{"formula": "Sr3BrCl5", "sg": "Amm2", "xc": "DFT-PBEsol", "shear modulus (Hill average) [GPa]": 13.63, "Young's modulus (Hill average) [GPa]": 35.12, "Poisson's ratio (Hill average)": 0.288, "longitudinal speed of sound in a polycrystal [km/s]": 3.537, "transverse speed of sound in a polycrystal [km/s]": 1.929}
{"formula": "pyrite-type SiN2", "case": "+2.4% biaxial strain in the (001) plane, other dimensions held", "xc": "DFT-r2SCAN", "static dielectric constant": 11.7}
{"formula": "BaZnGe", "sg": "P6_3/mmc", "xc": "DFT-r2SCAN", "volume [Å³ per atom]": 27.6, "measured": "volume 27.68 Å³/atom (diffraction)"}
{"formula": "CrPt5", "sg": "P-62m", "xc": "SevenNet-l3i5 (machine-learned potential)", "remark": "not the ground state", "lowest optical phonon at the zone centre (negative if imaginary) [cm⁻¹]": 62.20}
{"formula": "HgGa4Sb4Te", "sg": "R3m", "xc": "DFT-PBEsol", "formation energy [eV per atom]": -0.12}
{"formula": "Cs2WBr6", "sg": "Fm-3m", "xc": "DFT-PBEsol", "remark": "without LO-TO splitting", "highest zone-center phonon frequency [cm⁻¹]": 210}
{"formula": "LaYMgAl", "sg": "Imm2", "xc": "DFT-r2SCAN", "density of states within about 0.4 eV of the Fermi level [states/eV per atom]": 0.623, "highest zone-centre vibration of the computed cell [cm⁻¹]": 227.5}
{"formula": "InAl2As2Sb", "sg": "P3m1", "xc": "GW (G0W0 from HSE06)", "theoretical band gap [eV]": 1.43}